Computed values

crystal; space group; case; method; result; observed
HfSn₂S₃Se₃; P3m1, No. 156; -; PBE+D3(BJ); "ρ_calc 5.819 g/cc; mean distance to the closest neighbouring atom 2.620 Å; unit-cell parameter a 3.721 Å; unit-cell parameter c 17.83 Å; average distance from the Hf site to its 6 nearest neighbors 2.618 Å"; -
Pb3SnNb2O9; P-3m1; -; DFT (PBEsol); "ρ_calc 7.854 g/cc; mean distance to the closest neighbouring atom 2.102 Å; unit-cell parameter a 5.759 Å; unit-cell parameter c 7.878 Å; mean distance between the Pb site and its first-shell neighbors 2.794 Å"; -
AgBiS2; R-3m; started as P-3m1; DFT (PBEsol); "ρ_calc 7.450 g/cc; mean distance to the closest neighbouring atom 2.744 Å; unit-cell parameter a 3.989 Å; unit-cell parameter c 18.48 Å; d_min(Bi–any atom) 2.827 Å"; "a = 4.07, c = 19.06 Å (β, matildite); AgBiS2 (matildite, P-3m1): density = 6.9 g/cm³ (specific gravity of mineral)"
H₂SnWO₆; R3̄, No. 148; -; DFT (PBEsol); "ρ_calc 7.474 g/cc; mean distance to the closest neighbouring atom 1.551 Å; unit-cell parameter a 4.659 Å; unit-cell parameter c 14.20 Å; average distance from the Sn site to its 6 nearest neighbors 2.080 Å"; -
ordered In₀.₅Al₀.₅N; I4̄2d, No. 122; -; DFT (PBEsol); "ρ_calc 5.550 g/cc; mean distance to the closest neighbouring atom 1.965 Å; unit-cell parameter a 4.698 Å; unit-cell parameter c 9.206 Å; d_min(In–any atom) 2.157 Å"; -
cadmium thiogallate (CdGa₂S₄); -; -; DFT (PBE); "ρ_calc 3.831 g/cc; mean distance to the closest neighbouring atom 2.346 Å; unit-cell parameter a 5.640 Å; average distance from the S site to its 3 nearest neighbors 2.396 Å"; density = 4.03 g/cm³ (defect chalcopyrite), a = 5.555, c = 10.19 Å (single crystal)
AgCuIn; P3m1, No. 156; -; DFT (PBE); "ρ_calc 8.952 g/cc; mean distance to the closest neighbouring atom 2.743 Å; unit-cell parameter a 4.536 Å; unit-cell parameter c 2.980 Å; average distance from the Ag site to its 11 nearest neighbors 2.957 Å"; -
ordered TiS₀.₅Se₁.₅; P3m1, No. 156; -; PBE+D3(BJ); "ρ_calc 5.070 g/cc; mean distance to the closest neighbouring atom 2.495 Å; unit-cell parameter a 3.447 Å; unit-cell parameter c 11.61 Å; average distance from the Ti site to its 6 nearest neighbors 2.508 Å"; -